Computed values

HSE06@PBE predicts that the (001) face of SiGe (Pmma, #51) (d_slab = 22.4 Å, hydrogen termination) has a theoretical E_g^dir of 1.284 eV. LDA predicts that the (010) face of Si2CGe (Cm, #8) (3.4 Å thick film) has a theoretical E_g^dir of 1.027 eV. HSE06@PBE gives SnPtS2Se2 (P2/m, #10) a theoretical E_g^dir of 1.089 eV. WC predicts that the (110) face of zinc-blende CdS (F-43m, #216) (12.4 Å thick film) has a theoretical E_g^dir of 1.641 eV. Experimentally, bulk CdS (sphalerite, F-43m) has a band gap of 2.4 eV. GLLB-SC predicts that the (110) face of SnS (Pnma, #62) (3.8 Å thick film) has a theoretical E_g^dir of 1.976 eV. Experimentally, bulk SnS (alpha-SnS, orthorhombic Pnma) has a smallest direct gap of 1.3 eV (single crystal, 300 K, spectroscopic ellipsometry). PBE0@PBE gives the (010) face of beta-Ga2Se3 (Cc, #9) (11.7 Å thick film) a theoretical E_g^dir of 2.993 eV. Experimentally, bulk Ga2Se3 (β, Cc) has a band gap of 1.98 eV (300 K, electrical). PBEsol0 gives In2MoO6 (P42/mnm) a theoretical E_g^dir of 2.918 eV. PBE0@PBE predicts that HgP4 (P2_1/c, #14) has a theoretical E_g^dir of 1.875 eV. HSE06@PBE predicts that the (010) face of Al3PAs2 (Imm2, #44) (18.0 Å thick film) has a theoretical E_g^dir of 2.216 eV. HSEsol gives MgCdZn3Se5 (Imm2) a theoretical E_g^dir of 2.167 eV. HSE06@PBE gives the (11-20) surface of Mg3SSe2 (P3m1) (6.2 Å film) a theoretical E_g^dir of 3.636 eV. SCAN predicts that the (100) surface of GeSi2N4 (P21/m) (13.5 Å film) has a theoretical E_g^dir of 2.053 eV. LDA gives HfNI (R-3m) a theoretical E_g^dir of 2.117 eV. PBEsol predicts that Al2AsP (Pmc2_1, #26) has a theoretical E_g^dir of 1.668 eV. PBEsol predicts that the (11-20) surface of BaAg2S2 (P-3m1) (6.5 Å film) has a theoretical E_g^dir of 1.150 eV. HSE06@PBE gives the (001) face of β-ZnP2 (7.4 Å thick film) (remark: doubtful: the step to a band edge, which was taken from another method's bands, may not hold here) a theoretical E_g^dir of 0.658 eV. In the lab, bulk ZnP2 (beta, monoclinic, P21/c) shows a band gap of 1.6 eV (exciton optical spectroscopy). HSE06@PBE gives Ca3BN3 (P4/mmm, #123) a theoretical E_g^dir of 1.597 eV. HSE06@PBE predicts that Ge3Si (P6_3mc, #186) has a theoretical E_g^dir of 0.910 eV. PBEsol predicts that GaInO3 (R3c, #161) has a theoretical E_g^dir of 1.743 eV. In experiments on GaInO3 (β-Ga2O3 type, C2/m), the band gap is 3.3 eV (approximate). HSE06@PBE gives a 2D sheet of SnGeSeTe (Pm, #6) (2-layer slab) a theoretical E_g^dir of 1.154 eV. HSE06@PBE gives a (110) thin film of HgS (ca. 10 Å thick, outermost sulfur exchanged for tellurium) a theoretical E_g^dir of 0.856 eV. HSE06@PBE predicts that In3Se2S (Cm, #8) has a theoretical E_g^dir of 1.187 eV. HSE06@PBE gives the (11-20) face of InGaZnO4 (R3m, #160) (8.4 Å thick film) a theoretical E_g^dir of 3.052 eV. In the lab, bulk InGaZnO4 (R-3m) shows a band gap of 3.27 eV (powder, optical gap). HSE06+D3(BJ) gives the (11-20) face of CdZnTe2 (R3m, #160) (9.0 Å thick film) a theoretical E_g^dir of 2.292 eV.